At the HSE06 level, a calcium substitutional on aluminum neighboring an aluminum monovacancy (Ca_Al–V_Al) in AlN (remark: Ca_Al–v_Al can rearrange into a lower defect) shows a charge-state transition level (2-/3-) referenced to the VBM of 2.67 eV and a charge-state transition level (2-/3-) under the CBM of 2.93 eV. According to r²SCAN with HSE06 band edges, Li on Mg's site in Mg3(BO3)2 [Pnnm] (site 2a at 0 0 0) (remark: further charges may be stable) has a no. of unpaired e⁻ (charge 0) of 1 and a no. of unpaired e⁻ (charge -1) of 0.00. According to HSE06, a selenium antisite on the aluminum site (Se_Al) in monoclinic Al4SnSe7 [#7] has a charge-state transition level (0/-) referenced to the VBM of 1.10 eV, a charge-state transition level (0/-) under the CBM of 2.11 eV, a charge-state transition level (-/3-) referenced to the VBM of 2.16 eV and a charge-state transition level (-/3-) under the CBM of 1.05 eV. At the r2SCAN level, a chlorine substitutional on oxygen neighboring a sulfur substitutional on oxygen (Cl_O–S_O) in monoclinic Ga2O3 shows a relative energy of the most stable configuration found at 3.92 Å separation (q = +1, closest pair set to zero) of 0.04 eV. According to HSE06, a random substitutional alloy of MoSe1.727Te0.273 [#160] has a calculated electronic band gap E_g with SOC included of 1.38 eV, a calculated minimum vertical gap between the valence and conduction bands of 1.82 eV and a calculated bandgap bowing coefficient b of -0.10 eV. At the r²SCAN+rVV10 level, a (112)-oriented surface of tetragonal AgCuHgSnTe4 [#82] (AgCuHgSn-terminated, with 3 Te beneath) shows a work function Φ of 4.4 eV. At the HSE06 level, a hafnium monovacancy neighboring lithium in an interstitial position (V_Hf–Li_i) in monoclinic HfO2 (remark: the host may rearrange around v_Hf–Li_i(+2); a lower state of v_Hf–Li_i(+2) may be missing; v_Hf(+1) can rearrange into a lower defect; the host may rearrange around v_Hf(+1); a lower state of v_Hf(+1) may be missing) shows a binding energy of the complex (isolated defects minus complex) for Fermi level at the host's own trapped hole's level of 1.59 eV. According to HSE06, a gallium substitutional on zirconium neighboring a strontium substitutional on zirconium (Ga_Zr–Sr_Zr) in monoclinic ZrO2 [#14] (remark: the host may rearrange around Ga_Zr–Sr_Zr(-1)) has a metastable charge-state transition level (-/2-) referenced to the VBM of 2.09 eV and a metastable charge-state transition level (-/2-) under the CBM of 3.12 eV. At the r2SCAN level, a (010)-oriented surface of monoclinic LaPO4 (O-terminated, with O and LaPO beneath, from the bulk band edges) shows an ionization potential (IP) of 7.3 eV. According to HSE06, a (10-1)-oriented surface of monoclinic TiSe3 [#11] (Se-terminated, with 2 Se beneath, from the bulk band edges) has a CBM depth below vacuum of 4.5 eV. At the r2SCAN level, a (111)-oriented surface of C15 LuRh2 [#227] (Lu-terminated, with Rh beneath) shows a work function Φ of 3.7 eV. According to r2SCAN, a (110)-oriented surface of A15 Ti3Au (Au-terminated, with Ti beneath) has a work function Φ of 4.1 eV. At the r²SCAN+rVV10 level, rhombohedral Pd3IrSe8 [#166] shows a monolayer work function of 5.70 eV, a net magnetic moment of the monolayer of 0.99 μB per formula unit, a layer height h from lowest to highest nucleus of 2.71 angstrom, a lattice strain on going from bulk to free-standing monolayer of -1.3 %, a repeat distance per layer in the bulk of 5.50 angstrom and a shortest interatomic distance between layers of 3.56 angstrom. According to r²SCAN with HSE06 band edges, a sulfur self-interstitial (S_i) in cubic AgIn5S8 (at the defect's most favorable μ limit) has an energy of formation for net charge +4 with the electron chemical potential at the VBM of 0.65 eV, an energy of formation for net charge +3 with the electron chemical potential at the VBM of 0.35 eV, an energy of formation for net charge +1 with the electron chemical potential at the VBM of 0.79 eV, an energy of formation for net charge 0 with the electron chemical potential at the VBM of 1.36 eV and an energy of formation for net charge -1 with the electron chemical potential at the VBM of 3.23 eV. At the r²SCAN with HSE06 band edges level, a chlorine substitutional on oxygen (Cl_O) in tetragonal Sr6Al7O16F [#122] (Wyck. 16e, frac. coords [0.07, 0.19, 0.31]) shows a zero-phonon line energy E_ZPL for capture of a hole by the defect with charge 0 of 3.90 eV, a lattice relaxation energy for hole capture by the 0 charge state of 2.54 eV, an emission peak energy for radiative hole capture in charge state 0 of 1.36 eV and a photoluminescence linewidth at 300 K for recombination of a valence-band hole with the defect in charge state 0 of 0.91 eV. According to DD-RSH-CAM, an oxygen substitutional on fluorine (O_F) in tetragonal BaSrCu2Se2F2 [#99] has a charge-state transition level (0/-) referenced to the VBM of 0.10 eV and a charge-state transition level (0/-) under the CBM of 3.35 eV. At the HSE06 level, a magnesium substitutional on indium neighboring an indium monovacancy (Mg_In–V_In) in bixbyite In2O3 (remark: the host may rearrange around Mg_In–v_In(+1)) shows a defect magnetic moment μ in the q = +1 state of 3 μB. According to HSE06, a (001)-oriented surface of post-perovskite CaPtO3 (CaO-terminated, with O beneath, from the bulk band edges) has a CBM depth below vacuum of 1.9 eV. According to r2SCAN, a (010)-oriented surface of monoclinic CsSbO2 [#15] (Cs-terminated, with Sb beneath) has a surface energy of 0.1 J/m^2. According to HSE06, Al on Zr's site next to Ti on Hf's site in HfZrO4 [Pc] (an ordered alloy) (remark: the host may rearrange around Al_Zr–Ti_Hf(+1); the host may rearrange around Al_Zr–Ti_Hf(+2)) has a charge-state transition level (2+/+) referenced to the VBM of 0.44 eV and a charge-state transition level (2+/+) under the CBM of 5.14 eV. At the r²SCAN+rVV10 with HSE06 band edges level, a magnesium substitutional on aluminum (Mg_Al) in tetragonal ordered In0.5Al0.5Sb [#115] shows a charge-state transition level (0/-) referenced to the VBM of 0.03 eV and a charge-state transition level (0/-) under the CBM of 1.23 eV. At the r²SCAN with HSE06 band edges level, an aluminum substitutional on tin (Al_Sn) in triclinic Sr4Hf3SnO12 [#2] (remark: further charges may be stable) shows a charge-state transition level (0/-) referenced to the VBM of 1.08 eV and a charge-state transition level (0/-) under the CBM of 4.85 eV. According to r2SCAN, a (100)-oriented surface of monoclinic Ni3Cu [#12] (NiCu-terminated, with 2 Ni beneath and, on the other side, terminated by 2 Ni, with NiCu beneath) has an averaged surface energy E_surf of 1.98 J/m^2 and a directionally averaged mean tensile surface stress f of 2.1 N/m. At the r²SCAN+rVV10 level, orthorhombic UBr2Cl [#63] shows a net magnetic moment of the monolayer of 3 μB per formula unit, a layer height h from lowest to highest nucleus of 3.95 angstrom, a repeat distance per layer in the bulk of 6.22 angstrom and a shortest interatomic distance between layers of 3.67 angstrom. According to r2SCAN, Ba3BiIr2O9 [C2/c] has a volume per atom of 15 Å^3/atom. Experiment gives it a volume of 15.04 Å³/atom (diffraction). According to r²SCAN+rVV10, monoclinic InSe2 [#12] has an exfoliation energy (E_exf) of 17.8 meV/Å², a per-atom exfoliation energy of 42 meV/atom, a depth of the monolayer valence band maximum below the vacuum level of 5.90 eV and a monolayer electron affinity χ of 5.02 eV. At the DD-RSH-CAM level, a phosphorus monovacancy (V_P) in chalcopyrite ZnSnP2 shows a charge-state transition level (+/0) referenced to the VBM of 0.60 eV, a charge-state transition level (+/0) under the CBM of 1.15 eV, a charge-state transition level (0/-) referenced to the VBM of 1.00 eV and a charge-state transition level (0/-) under the CBM of 0.75 eV. At the HSE06 level, a fluorine substitutional on oxygen (F_O) in triclinic Sn(IO3)4 [#2] (Wyckoff position 2i (0.27, 0.14, 0.55)) shows a charge-state transition level (+/-) referenced to the VBM of 2.66 eV and a charge-state transition level (+/-) under the CBM of 1.55 eV. At the r²SCAN+rVV10 with HSE06 band edges level, a zirconium substitutional on yttrium (Zr_Y) in orthorhombic LaYTe3 [#63] shows a charge-state transition level (+/0) referenced to the VBM of 0.55 eV and a charge-state transition level (+/0) under the CBM of 0.02 eV. According to r²SCAN+rVV10, a (131)-oriented surface of monoclinic Ca6Te5Se [#12] (Ca6Te5Se-terminated, with Ca6Te5Se beneath, from the bulk band edges) has a CBM depth below vacuum of 2.8 eV. According to r²SCAN with HSE06 band edges, an indium substitutional on cadmium (In_Cd) in orthorhombic Cd2ZnS3 [#44] (at the defect's most favorable μ limit) has an energy of formation for net charge +1 with the electron chemical potential at the VBM of -1.65 eV and an energy of formation for net charge 0 with the electron chemical potential at the VBM of 0.68 eV. According to r2SCAN, the (001) surface of Rh2B [Pnma] (ending in Rh over RhB) has a mean of the two principal surface stresses (tension positive) of 3.0 N/m.